Computed values

Our DFT code (r2SCAN) predicts that a 4H-SiC sample with 10^20.1 aluminum impurity atoms per cubic centimeter, grown at an anion share of 0.8 and a temperature of 2200 °C has a log₁₀ of the valence-band hole concentration in cm⁻³ of 19.57, a log₁₀ solid solubility (cm⁻³) of 20.62 and a supersaturation Δμ of -0.558 eV.
r2SCAN gives a (01-11)-oriented BaTh₂As₃ surface (P-3m1) an E<sub>surf</sub> of 0.9 J m-2.
PBE gives Pt<sub>2</sub>AuCd (R-3m) a total magnetic moment per atom of 0.0 Bohr magnetons per atom.
r2SCAN+rVV10 predicts that EuScSb (I4/mmm) has a total magnetic moment per atom of 2.7 Bohr magnetons per atom.
r2SCAN predicts that lanthanum dioxymonocyanamide (La<sub>2</sub>O<sub>2</sub>(CN<sub>2</sub>)) (Fmmm) has a total magnetic moment per atom of 0.0 Bohr magnetons per atom.
a learned potential, which relaxed it where DFT didn't predicts that PrMg<sub>2</sub> (P-62m) has a volume of the structure optimised with an ML potential alone of 27.42 Å³ per atom, a ML-potential formation energy at its own relaxed geometry of -0.037 eV per atom and an energy above hull (E<sub>hull</sub>) from relaxation with only a machine learning interatomic potential of 79 meV atom⁻¹.
r2SCAN+rVV10 predicts that Zr3Hg2H4 (I4/mmm) has a total magnetic moment per atom of 0.0 Bohr magnetons per atom.
HSE06 gives Ag3TaTe4 (P-43m) a calculated minimum direct band gap of 2.28 eV.
HSE06 predicts that MgNiSb<sub>2</sub>F<sub>16</sub> (P-1) has a calculated energy gap of 3.1 eV.
r2SCAN predicts that SrTbAl4 (R-3m) (remark: 4f moments left out) has a total magnetic moment per atom of 0.0 Bohr magnetons per atom.
HSE (33% exact exchange) with charged-cell correction predicts that 550 °C-annealed GaP with a GaAs content of 30% and beryllium doping of 10^18 cm⁻³ (growth conditions: 650 °C, anion share 0.57, 10^−1 bar hydrogen) has an acceptor transition level relative to the VBM of 0.0336 eV.
r2SCAN+rVV10 predicts that Ba<sub>2</sub>OsO<sub>4</sub>(001) (I4/mmm) has a workfunction of 1.2 eV.
r2SCAN gives BaAl<sub>4</sub>(110) (I4/mmm) an E<sub>surf</sub> of 0.9 J m-2.
Our DFT code (LDA) gives the +0%-strained heterostructure on GaN with the barrier sequence (AlN)_13(GaN)_1, a top contact of HfN and In incorporated in channel plane 3 (remark: planes in order from the GaN) a sheet carrier concentration of 52.6 10¹²/cm², a mean barrier height ⟨Φ<sub>B</sub>⟩ of 1.35 eV, a buckling height of the least buckled nitride plane of 0.53 angstrom, a depth of the two-dimensional electron gas of 5.24 angstrom and a subband spacing of 1.04 eV.
Our DFT code (PBE) predicts that +2% strained Pt(111) at 100 Pa and 400 °C (remark: counted from water less hydrogen) has a ΔE(O*) of 1.04 eV.
Our DFT code (PBE) predicts that Ga<sub>3</sub>InAs<sub>3</sub>Sb grown cation-first on AlGa<sub>3</sub>Sb<sub>4</sub> that is strained by +1% (remark: positive if it keeps its carrier in the second material) has a valence-band offset ΔE<sub>v</sub> of 0.0287 eV and a ΔE<sub>c</sub> of -0.877 eV.
VASP (PBEsol with hybrid band edges) gives (Zn, Ag)-codoped CuI (10^15 and 10^18.4 cm⁻³, respectively) grown at 275 °C with anion share 0.7 under a hydrogen partial pressure of 10^−3 bar and post-annealed at 200 °C (remark: hydrogen from H2 or its compound with the anion, whichever gives it the lower chemical potential) a log₁₀ of the valence-band hole concentration in cm⁻³ of 18.84, a decimal logarithm of the compensation charge density in cm⁻³ of 17.45 and a supersaturation Δμ of -0.318 eV.
r2SCAN predicts that BaLaCuO<sub>4</sub> (P4/nmm) has a largest atomic magnetic moment of 0.71 Bohr magnetons, a magnetisation μ<sub>0M</sub> of 0.00 T, an absolute spin polarisation at the Fermi level of 0.0 % and an energy of the lowest non-ferromagnetic order relative to the ferromagnetic state of -45 meV per magnetic atom.
VASP (PBE+U) gives As in GaN a trap energy E<sub>T</sub> − E<sub>V</sub> of 0.2697 eV, an activation energy for hole capture of 0.00325 eV and a common logarithm of the hole capture coefficient C<sub>h</sub> of -6.29 cm³/s.
r2SCAN+rVV10 gives CaSn<sub>2</sub>F<sub>6</sub> (P-1) a density of 4.52 g/cc, an energy relative to the most stable decomposition products of -8 meV atom⁻¹ and a cohesive energy of the solid of 4.67 eV per atom.
r2SCAN predicts that LaNi<sub>4</sub>Cd (F-43m) has an E<sub>f</sub> of -0.2 eV per atom.
r2SCAN+rVV10 predicts that the (001) surface of CsHf2TiTe2 (P4/mmm) has an E<sub>surf</sub> of 0.3 J m-2.
r2SCAN+rVV10 gives LiMgCl<sub>3</sub> (C2/m) a density of 2.18 g/cc, an energy relative to the most stable decomposition products of 20 meV atom⁻¹ and a cohesive energy of the solid of 3.64 eV per atom.
the study of a defect (r2SCAN+rVV10, against HSE06's band edges) predicts that a hydrogen interstitial defect in RbI<sub>2</sub> (P4/mmm) has a defect formation energy at mid-gap under the most favorable growth conditions of 1.66 eV.
an optimally tuned hybrid (PBE-based) gives LiYTe2 (I41/amd) a tuned short-range Hartree–Fock exchange fraction of 36.1 % and a spread Ω of the Wannier function used in the optimal tuning of 3.20 Å².
PBE gives TbPd₂P₂ (I4/mmm) an E<sub>f</sub> of -1.0 eV per atom.
PBE gives D022 VNi<sub>3</sub> a density of 8.39 g/cc, an energy relative to the most stable decomposition products of -48 meV atom⁻¹, a cohesive energy of the solid of 5.16 eV per atom and a density of states at the Fermi level of 0.63 per eV per atom.
r2SCAN+rVV10 gives the (111) surface of LiRuGa2 (Fm-3m) a workfunction of 3.7 eV.
Our DFT code (PBEsol) predicts that Si: the Si(001) surface with 1 C, 1 O and 2 H added, structure 7da7ba has a relative energy (starting structure = 0) of -0.16 eV.
r2SCAN gives Pt<sub>5</sub>SbP(101) (P4/mmm) a workfunction of 5.0 eV.
r2SCAN+rVV10 predicts that rock-salt cesium bromide (Fm-3m) has a self-trapped hole (STH) binding energy of 0.84 eV, a hole polaron level depth (ε<sub>pol</sub> − E<sub>VBM</sub>) of 2.82 eV and a hole hopping activation energy E<sub>a</sub> of 0.33 eV.
When LiPt3B (P-62m) is measured, the volume is 13.63 Å³/atom (diffraction). r2SCAN predicts that LiPt<sub>3</sub>B (P-62m) has a V/N of 13 Å³ per atom.